Simulation summary

According to DFT (PBEsol), cubic double perovskite NbAlSr2O6 (+1% biaxial strain in the (111) plane) has a lowest optical phonon at the zone centre (negative if imaginary) of -42.56 cm⁻¹.

At the PBEsol+DMFT level, SnGaCo2Fe8 (I4/mmm) shows a largest lasting moment of a d shell in the paramagnet of 2.364 μB and a largest instantaneous moment of a d shell of 2.658 μB.

At the DFT (PBEsol) level, ordered GaP0.4As0.6 (I-4m2) (on the lattice of In5P2As3) shows a calculated band gap of 0.0 eV. Measurements on unstrained GaP0.4As0.6 (alloy, F-43m) find a band gap of 1.91 eV (300 K).

At the HSE06 hybrid DFT level, HgCd4SSe4 (R3m) (+1.6% biaxial strain in the (0001) plane) shows a strain normal to the (0001) plane of -1.313 %.

At the DFT (PBEsol) level, Cu3Pt2Sr (P6/mmm) (on the lattice of SrPt2Au3) (remark: without LO-TO splitting) shows a highest zone-center phonon of 133 cm-1.

At the MACE-MPA-0 (machine-learned potential) level, SnAgZr (P63mc) shows a formation energy of -0.3 eV/atom.

At the DFT (PBEsol) level, ordered GaAs0.2Sb0.8 (R3m) shows an elastic constant C33 of 110.0 GPa, an elastic constant C44 of 28.97 GPa, a Poisson's ratio (Hill average) of 0.254, a Vickers hardness (empirical estimate) of 4.816 GPa, a longitudinal speed of sound in a polycrystal of 4.185 km/s and a transverse speed of sound in a polycrystal of 2.402 km/s.

At the DFT-LDA level, Zr4NiCu (P4/mmm) shows a density of states within about 0.2 eV of the Fermi level of 0.656 states/eV per atom.